First-principles data

DFT (PBEsol) gives TaSiP (P4/nmm) (remark: without LO-TO splitting) a highest zone-center phonon frequency of 474 cm⁻¹.

DFT (r2SCAN) gives L10 NiPt (P4/mmm) (+3% shear strain between [001] and [100]) a net magnetic moment of 0.63 μB per atom. In the lab, unstrained Ni0.5Pt0.5 (alloy, Fm-3m) shows a saturation moment per atom of 0.22 μB (average moment per atom).

DFT (r2SCAN) predicts that PtS (F-43m) has a density of 9.726 g/cm³, a mean distance to the nearest neighbour of 2.327 Å, a lattice constant a of 5.373 Å and a shortest distance from Pt to another atom of 2.327 Å. When PtS (cooperite, P42/mmc) is measured, the density is 10.26 g/cm³.

LDA+U gives GaIn3Ba2O8 (P3) a mean electron effective mass of 0.29 electron masses.

DFT (PBEsol) gives B20 manganese monosilicide (P213) ((110) in-plane biaxial strain of +1%) a net magnetic moment of 0.47 μB per atom. Experimentally, unstrained MnSi (P213) has a saturation moment per atom of 0.2 μB (below Curie temperature).

hybrid DFT (HSE06) predicts that Zr6TiSc (P-6m2) has a density of states within about 0.2 eV of the Fermi level of 0.485 states/eV per atom.

N12-SX gives Sr2TiPtO6 (I4/m) a calculated smallest direct gap of 2.733 eV.

SevenNet-0 (machine-learned potential) predicts that AlY2BN4 (P-6m2) has a volume of 14.0 Å³ per atom.

hybrid DFT (HSE06) predicts that magnesium acetylide (MgC2) (P42/mnm) ((001) in-plane biaxial strain of +1.6%) has a volume of 13.0 Å³ per atom.

DFT (r2SCAN) gives Pb2NiCoZr2 (P-4m2) a formation energy of -0.35 eV per atom.

DFT (PBEsol) predicts that Co3Ni (P63/mmc) (-0.8% uniaxial strain along [1-100]) has a volume of 10.3 Å³ per atom.

PBEsol+DMFT predicts that CoWS2Se2 (P-3m1) has a largest lasting moment of a d shell in the paramagnet of 0.139 μB, a largest instantaneous moment of a d shell of 1.341 μB and a mass enhancement of the quasiparticles of 1.094.